At the DFT-PBE level, Zr2TiIn (P4/mmm, tetragonal) shows a volume of 21.0 Å³/atom. According to DFT-r2SCAN, NaPdSb (F-43m, cubic) has a volume of 22.0 Å³/atom. According to DFT-r2SCAN, KTlSe2 (I-42d, tetragonal) has a volume of 34.1 Å³/atom. At the DFT-r2SCAN level, RbAgPb3 (I4mm) shows a volume of 32.9 Å³/atom. At the r2SCAN+rVV10 level, CaV2O6 (C2/m, monoclinic) shows a volume of 13.4 Å³/atom. At the r2SCAN+rVV10 level, LiTlSb2 (P4/mmm, tetragonal) shows a volume of 25.2 Å³/atom. At the r2SCAN+rVV10 level, La3NiCl3 (Pm-3m) shows a volume of 28.5 Å³/atom. According to r2SCAN+rVV10, CsInO (R3m, rhombohedral) has a volume of 24.3 Å³/atom. According to DFT-r2SCAN, CaGa2S4 (Fddd, orthorhombic) has a volume of 22.1 Å³/atom. In experiments on CaGa2S4 (P21/c), the volume is 22.55 Å³/atom (270 K, diffraction). According to DFT-r2SCAN, CuBS2 (I-42d, tetragonal) has a volume of 14.1 Å³/atom. According to DFT-r2SCAN, NiPtCuGa (Pmmm) has a volume of 12.7 Å³/atom. According to r2SCAN+rVV10, monoclinic LiYO2 has a volume of 12.8 Å³/atom. In experiments on it, the volume is 12.87 Å³/atom (diffraction). According to DFT-r2SCAN, Rb3Cl2F3 (P4/mmm) has a volume of 24.4 Å³/atom. At the rev-vdW-DF2 level, WB2Se3S (Cm, monoclinic) shows a volume of 17.9 Å³/atom. According to optB86b-vdW, SrSbI (P4/nmm) has a volume of 33.3 Å³/atom. According to DFT-r2SCAN, CsP5 (Imm2, orthorhombic) has a volume of 34.6 Å³/atom. At the r2SCAN+rVV10 level, rock-salt SnTe shows a volume of 31.7 Å³/atom. When it is measured, the volume is 31.11 Å³/atom (diffraction). According to r2SCAN+rVV10, K2HF (P4/mmm, tetragonal) has a volume of 19.7 Å³/atom. At the r2SCAN+rVV10 level, LaLuBiO2 (C2/m, monoclinic) shows a volume of 21.0 Å³/atom. According to r2SCAN+D3, Ba2(BH4)As (R3m, rhombohedral) has a volume of 18.9 Å³/atom. According to DFT-r2SCAN, ordered Hf0.5Ti0.5O2 (Cmm2, orthorhombic) has a volume of 11.6 Å³/atom. According to DFT-HSE06, Li7NTe2 (Fd-3m, cubic) has a volume of 18.5 Å³/atom. At the DFT-r2SCAN level, BaCu2S2 (P-3m1) shows a volume of 20.1 Å³/atom. Experiment gives BaCu2S2 (Pnma) a volume of 19.51 Å³/atom (diffraction). According to DFT-r2SCAN, NaThH4 (P4/mmm, tetragonal) has a volume of 13.4 Å³/atom. At the DFT-r2SCAN level, Cs2CaSnH6 (Amm2, orthorhombic) shows a volume of 20.1 Å³/atom. According to DFT-PBEsol, CoS (P4/nmm) has a volume of 15.3 Å³/atom. In the lab, CoS (P63/mmc) shows a volume of 12.66 Å³/atom (diffraction). According to r2SCAN+D4, (NO2)BrF6 (P1, triclinic) has a volume of 14.0 Å³/atom. According to DFT-r2SCAN, MgZn2TeO6 (R3, rhombohedral) has a volume of 10.7 Å³/atom. At the DFT (LDA) level, ScIn (P4/mmm, tetragonal) shows a volume of 20.7 Å³/atom. At the DFT-r2SCAN level, CaTi2N3 (P-3m1, trigonal) shows a volume of 10.7 Å³/atom. According to DFT-r2SCAN, Rb2HgSnSe4 (I-42m, tetragonal) has a volume of 31.2 Å³/atom. At the DFT-r2SCAN level, CaLa2SnO6 (R-3, rhombohedral) shows a volume of 14.5 Å³/atom.